DFT results

Crystal	Symmetry	Case	lab value	Theory	Average volume per atom [Å³/atom]
monoclinic CuAl3 intermetallic	C2/m	ε_[100] = -1.2%, uniaxial	-	EAM (force field)	14.0
trigonal barium strontium tantalum oxide Ba3SrTa2O9	P-3m1	(11-20)-plane biaxial strain: +1.6%	unstrained Ba3SrTa2O9 (P63/mmc): volume 16.34 Å³/atom (diffraction)	PBEsol	15.7